Simulation summary

formula & symmetry & case & lab value & theory & remark & calculated VBM–CBM gap [eV] \\
\hline
nickel diselenide (NiSe₂) & #166 & cell parameters taken from NiS₂ & - & LDA & - & 0.00 \\
YNi₂In & #194 & - & - & BEEF-vdW & - & 0.00 \\
Sr₂CrO₃H & #71 & - & - & r2SCAN+rVV10 & not the ground state & 0.00 \\
Sb₃Ga₃N₅As & #156 & cell parameters taken from In₃Ga₃N₅As & - & MS2 & - & 0.00 \\
Ge₂ZrTiO₆ & #6 & cell parameters taken from Ge₂HfZrO₆ & - & HSE06 & - & 3.46 \\
TlCuCdS2 & P2/c & - & - & HSE06 & - & 1.92 \\
Hf3Ta2C3N2 & I4/mmm & - & - & HSE06 & - & 0.00 \\
AlMo₅ & #65 & ε_biax = -1.5% in the (010) plane & - & HSE06 & - & 0.00 \\
silver aluminum disulfide (AgAlS₂) & #33 & +3% [001] uniaxial strain & unstrained AgAlS2 (I-42d): band gap = 3.13 eV (single crystal, room-temperature gap) & vdW-DF3-opt2 & - & 1.87 \\
Sc5PSe4 & I4/m & - & - & r2SCAN-L & - & 0.00 \\
GaIn3AlN5 & R3m & -1.5% uniaxial strain along [11-20] & - & r2SCAN+D4 & - & 0.40 \\
MnCoSn₂ & #191 & magnetic moments in a 120° arrangement & - & PBEsol & - & 0.00 \\
tungsten(IV) selenide (WSe₂) & #164 & 8 GPa & WSe2 (phase not stated) at ambient pressure: band gap = 1.2 eV (layer-type structure) & HSEsol & - & 0.00 \\
Ni3In & P63/mmc & at 8 GPa & Ni3In (P63/mmc) at ambient pressure: band gap = 0 eV (a metal, no gap) & HSE06 & - & 0.00 \\
Cu₂Se₃ & #166 & cell parameters taken from Cu₂Te₃ & - & rVV10 & - & 0.00 \\
HgZn4SeTe4 & Cm & - & - & HSE06 & - & 1.34 \\
Fe2AsI & R3m & - & - & HSE06 & - & 0.00 \\
Hf₂Ti₂NbN₅ & #166 & ε_biax = +2.4% in the (0001) plane & - & HSE06 & - & 0.00 \\
MnAg₅ & #65 & - & - & HSE06 & - & 0.00 \\
SrSnTi₂O₆ & #146 & - & - & HSE06 & - & 3.28 \\
XeCl₄ & #87 & 4 GPa & - & HSE06+D3(BJ) & - & 2.68 \\
Sn₂Ge & #225 & - & - & r2SCAN & - & 0.00 \\
CdCrRh4Ga2 & P4/mmm & - & - & HISS & - & 0.00 \\
Zr₂VS₄Te₂ & #8 & +1.5% shear, axes [010] and [001] & - & HSE06+D3(BJ) & - & 0.00 \\